Computed values

1. rhombohedral Ge$_{2}$C$_{3}$ (R3m): rVV10 DOS within ~0.2 eV of E$_{F}$ 0.155 states/eV per atom
2. cubic MoCsF$_{3}$ (Pm$\bar{3}$m): GGA-PBEsol volume 18 A^3/atom
3. rhombohedral Sn$_{2}$SSe (R$\bar{3}$m): PET-OMat-S (machine-learned potential) lowest optical phonon frequency at Γ (imaginary shown as negative) -41.76 cm⁻¹
4. tetragonal NbHfC$_{2}$ (P4/mmm): GGA-PBE DOS within ~0.2 eV of E$_{F}$ 0.304 states/eV per atom, average electron speed at the Fermi level 6.936 10⁵ m/s, G$_{Hill}$ 202.3 GPa, aggregate Young's modulus Y (VRH) 486.0 GPa, second-order elastic constant C$_{11}$ 524.9 GPa, second-order elastic constant C$_{12}$ 171.8 GPa
5. trigonal As$_{2}$AlB$_{3}$N$_{6}$ (P3m1), pressure: 6 GPa: GFN1-xTB (tight binding) calculated bandgap 0.0 eV
6. rhombohedral AlGa$_{2}$InO$_{6}$ (R3): SevenNet-0 (machine-learned potential) bulk modulus B 185 GPa
7. cubic TlO$_{4}$Cl (F$\bar{4}$3m), biaxial ε$_{∥}$ = -1.5%, (001) plane: GGA-PBE volume 20 A^3/atom [measured: unstrained TlO4Cl (F-43m): volume = 18.36 Å³/atom (diffraction)]
8. WS2 (P63/mmc), +1.5% shear strain between [11-20] and [0001]: PBE+D3(BJ) orientationally averaged effective hole mass (harmonic average) 0.632 m0, elastic strain energy 0.268 meV atom⁻¹, σ$_{shear}$ 0.322 GPa [measured: WS2 (single layer, P63/mmc): hole mass = 0.4 m_e (monolayer, film, 110 K, ARPES)]
9. rhombohedral AlGaP$_{2}$ (R3m), biaxial ε$_{∥}$ = -2.4%, (0001) plane: GFN1-xTB (tight binding) volume 21 A^3/atom
10. cubic perovskite silver tantalate: GW (G0W0 from PBE) calculated lowest direct bandgap 3.561 eV
11. iron diiodide (FeI$_{2}$), nanosheet, biaxially strained in plane by +2%: GGA-PBEsol (remark: not the ground state) DOS within ~0.2 eV of E$_{F}$ 1.085 states/eV per atom, DOS spin polarization near E$_{F}$ -99.67 %, largest local magnetic moment (spin contribution) 3.288 μ_B, elastic strain energy 4.581 meV atom⁻¹, average in-plane stress (tensile positive) 0.868 N/m
12. NaAgGa2S4 (C2/m), at 1 GPa: GGA-PBEsol volume 18 A^3/atom
13. Ag3BO3 (R-3c), -0.75% biaxial strain in the (0001) plane: PET-OMAD-S (machine-learned potential) (remark: doubtful: it relaxed to a cell whose proportions differ from the given one's by over 8%) volume 13 A^3/atom [measured: unstrained Ag3BO3 (R-3c): volume = 13.59 Å³/atom (diffraction)]
14. hexagonal Hf$_{3}$P$_{2}$S$_{3}$ (P$\bar{6}$2m), uniaxial strain ε = +3.6% along [11$\bar{2}$0]: r²SCAN+rVV10 DOS within ~0.2 eV of E$_{F}$ 0.129 states/eV per atom
15. stishovite (SiO2) (P42/mnm), at 1.5 GPa: PET-MAD-S 1.6 (machine-learned potential) volume 8 A^3/atom [measured: SiO2 (P42/mnm) at ambient pressure: volume = 7.77 Å³/atom (diffraction)]
16. K2SeBr6 (Fm-3m), -1% uniaxial strain along [111]: GLLB-SC (remark: doubtful) orientationally averaged effective hole mass (harmonic average) 1.862 m0
17. WMoGeSi3 (Amm2), -2.25% uniaxial strain along [001]: PW91 (remark: doubtful) DOS within ~0.2 eV of E$_{F}$ 0.093 states/eV per atom
18. cubic Cr$_{4}$FeMnS$_{8}$ (F$\bar{4}$3m): SevenNet-0 (machine-learned potential) (remark: not the ground state) bulk modulus B 44 GPa
19. hexagonal SiGe (P$\bar{6}$m2), biaxial ε$_{∥}$ = -1%, (10$\bar{1}$0) plane: GGA-PBEsol elastic strain energy 2.620 meV atom⁻¹, mean in-plane normal stress in the tension-positive convention -1.957 GPa
20. rhombohedral SnMg$_{2}$GeO$_{6}$ (R3), pressure: 8 GPa: GW (G0W0 from PBE) calculated lowest direct bandgap 5.886 eV
21. t-tellurium, uniaxial [1$\bar{1}$00] strain of -4.5%, laterally clamped: PBE+D3(BJ) (remark: doubtful) elastic strain energy 13.45 meV atom⁻¹
22. trigonal SnTiTe$_{4}$ (P3m1): r²SCAN+rVV10 density ρ 6.149 g/cm³, mean nearest-neighbour distance 2.858 Å, lattice constant a 3.972 Å, c-axis lattice parameter 13.38 Å, average nearest-neighbor distance at the 6-coordinate Ti site 2.806 Å
23. rock-salt MgS (Fm-3m): GGA-PBEsol CBM effective mass 0.34 m0
24. trigonal Pt$_{3}$Zr$_{2}$Se$_{10}$ (P$\bar{3}$m1): PBE+D3(BJ) density ρ 7.938 g/cm³, mean nearest-neighbour distance 2.586 Å, lattice constant a 3.747 Å, c-axis lattice parameter 26.79 Å, average nearest-neighbor distance at the 6-coordinate Zr site 2.691 Å
25. SrCN2 (R-3m), on the lattice of CaCN2: GGA-PBE lowest optical phonon frequency at Γ (imaginary shown as negative) 267.3 cm⁻¹, mean high-frequency relative permittivity 3.458, direction-averaged n(0) 1.859, birefringence (n$_{e}$ − n$_{o}$) 0.497
26. cubic GeHfO$_{3}$ (Pm$\bar{3}$m), constrained to the GeTiO$_{3}$ lattice: GGA-PBE mean nearest-neighbour distance 2.099 Å, average nearest-neighbor distance at the 6-coordinate Hf site 1.939 Å
27. tetragonal strontium aluminum tantalate (Sr$_{2}$AlTaO$_{6}$) (P4/mmm), shear strain of +2.4% between the [001] and [100] directions: GGA-PBE (remark: doubtful) orientationally averaged effective hole mass (harmonic average) 1.266 m0
28. monoclinic Sc$_{2}$SbFeO$_{6}$ (Cm): GGA-PBEsol (remark: doubtful) orientationally averaged effective hole mass (harmonic average) 1.467 m0
29. tetragonal lead titanium oxide, ε$_{biax}$ = +1.5% in the (100) plane, all other strains zero: GGA-PBEsol calculated bandgap 1.7 eV
30. rhombohedral Co$_{3}$SeSn$_{2}$Te (R3m), biaxial ε$_{∥}$ = -3%, (10$\bar{1}$0) plane: GGA-PBEsol net magnetization 0.1 Bohr magnetons per atom
31. orthorhombic germanium oxide (GeO$_{2}$) (Ima2): PBE+D3 (remark: doubtful: it includes the strain energy of another functional's geometry) formation energy -1.6 eV/atom [measured: GeO2 (phase not stated): formation enthalpy = -580 kJ/mol, or -2.004 eV/atom (298 K)]
32. rhombohedral HgPbSSe (R3m): GGA-PBEsol volume 24 A^3/atom